With SCAN+rVV10, we obtain for γ-gallium(II) selenide in R3m an energy relative to the P63/mmc structure of -1.01 meV/atom.

With HSE06+D3(BJ), we obtain for monoclinic ordered AgBr0.5Cl1.5 in Pm a calculated band gap of 0.00 eV.

Calculations on orthorhombic barium magnesium cadmium germanide Ba2MgCd3Ge4 in C222 with LDA (remark: doubtful) yield a density of states within about 0.2 eV of the Fermi level of 0.364 states/eV per atom.

Calculations on tetragonal Y2SbTe in P4/mmm (in the In2SbTe lattice) with PET-OMAD-S (machine-learned potential) yield a lowest optical phonon at the zone centre (negative if imaginary) of 51.59 cm⁻¹.

With PBEsol, we obtain for rhombohedral intermetallic Ca2PdZn3 in R-3m a volume of 18.7 Å³ per atom.

Calculations on rhombohedral AgGaSSe in R3m with optB88-vdW yield a density of states within about 0.2 eV of the Fermi level of 0.506 states/eV per atom.

With HSE06, we obtain for hexagonal Ti6CN5 in P-6m2 a largest spin moment on one atom of 0.663 μB.

With r2SCAN, we obtain for cubic barium aluminum niobate (Ba2AlNbO6) in Fm-3m a volume of 12.7 Å³ per atom.

Calculations on tetragonal lanthanum silver telluride LaAgTe in P4/nmm with PBEsol yield a density of states within about 0.2 eV of the Fermi level of 0.266 states/eV per atom, a shear modulus (Hill average) of 9.89 GPa, a Young's modulus (Hill average) of 28.07 GPa, an elastic constant C11 of 77.97 GPa, an elastic constant C12 of 57.02 GPa and an elastic constant C13 of 45.56 GPa.

Calculations on orthorhombic ordered Sn0.125Si0.875 in Amm2 with HSE06 yield a calculated smallest direct gap of 0.910 eV.

Calculations on SrNiTeO6 in P312 with SevenNet-0+D3(BJ) (machine-learned potential) yield a volume of 13.4 Å³ per atom.

Calculations on trigonal CdGeTeO6 in P312 with r2SCAN yield a lowest optical phonon at the zone centre (negative if imaginary) of 130.2 cm⁻¹.

Calculations on cubic ordered Mg0.25Zn1.75Ge in P-43m with WC (remark: doubtful: the cell and its end members may not have kept one structure) yield an energy of mixing from Mg2Ge and Zn2Ge in the Fm-3m structure of 1.388 meV/atom.

Calculations on K2PtS2 in Immm with PBEsol (remark: without LO-TO splitting) yield a highest zone-center phonon of 351 cm⁻¹.

With PBEsol, we obtain for Ti4S3O3 in C2 a lowest optical phonon at the zone centre (negative if imaginary) of 40.52 cm⁻¹.

Calculations on orthorhombic manganese diboride (MnB2) in Cmmm with r2SCAN (remark: not the ground state) yield a density of states within about 0.4 eV of the Fermi level of 0.406 states/eV per atom, a spin polarisation near the Fermi level of 43.91 % and a largest spin moment on one atom of 2.916 μB. As measured, MnB2 (P6/mmm) has an ordered moment of 2.6 μB (powder, for Mn, neutron diffraction).

With EV93, we obtain for hexagonal intermetallic PbAgBi in P6_3mc a density of states within about 0.2 eV of the Fermi level of 0.285 states/eV per atom.

Calculations on LaNbO4 in I41/a with evGW0@PBEsol yield a calculated band gap of 6.57 eV. Experimentally, LaNbO4 (monoclinic fergusonite, C2/c) has a band gap of 4.35 eV (powder, UV-vis diffuse reflectance).

Calculations on MgZn4Te4Se in I-4 with LDA yield a hole mass (harmonic mean over directions) of 0.227 m_e.

Calculations on rhombohedral ordered Mg0.5Hg0.5O in R-3m with LDA yield a hole mass (harmonic mean over directions) of 1.262 m_e, a shear modulus (Hill average) of 31.06 GPa, a Young's modulus (Hill average) of 85.56 GPa, an elastic constant C11 of 160.6 GPa and an elastic constant C12 of 56.26 GPa.

With GFN1-xTB (tight binding), we obtain for tetragonal Ga2AlPAs2 in I-4m2 (remark: without LO-TO splitting) a highest zone-center phonon of 352 cm⁻¹.

With r²SCAN+SOC, we obtain for tetragonal sodium lithium silver iodide NaLi2AgI4 in I-42m a volume of 36.3 Å³ per atom.

With PBEsol, we obtain for tetragonal strontium gallium nitride SrGaN in P4/nmm a lowest optical phonon at the zone centre (negative if imaginary) of 64.77 cm⁻¹, a resistivity from phonons at 300 K (in the basal plane) of 21.68 μΩ cm, a resistivity from phonons at 300 K (along c) of 78.14 μΩ cm, an electron-phonon coupling constant λ of 0.336 and an electrons' mean free path at 300 K of 10.60 nm.

Calculations on hexagonal lithium strontium silver antimonide LiSr2AgSb2 in P-6m2 with BEEF-vdW yield a volume of 29.3 Å³ per atom.